Calculated properties

Q: What does DFT-HSE06 give for Nb3ScO6 [No. 148]?
A: The volume is 13.6 Å³/atom.

Task: estimate the r2SCAN+rVV10 result for SF4 [No. 43].
Answer: volume 14.5 Å³/atom

Q: What does DFT-r2SCAN give for orthorhombic HgO?
A: The volume is 16.7 Å³/atom.
In experiments on it, the volume is 16.07 Å³/atom (diffraction).

Task: estimate the DFT-HSE06 result for chalcopyrite Ga0.5Al0.5As [No. 122].
Answer: volume 22.9 Å³/atom

Task: estimate the DFT-r2SCAN result for SnRuSc2 [No. 216].
Answer: volume 18.3 Å³/atom

Q: What does DFT-r2SCAN give for Be2FeSi3 [No. 108]?
A: The volume is 12.0 Å³/atom.

Task: estimate the r2SCAN+U result for PtMnO4 [No. 30].
Answer: volume 9.9 Å³/atom

Q: What does r2SCAN+U give for ScFeCaO4 [No. 11]?
A: The volume is 11.2 Å³/atom.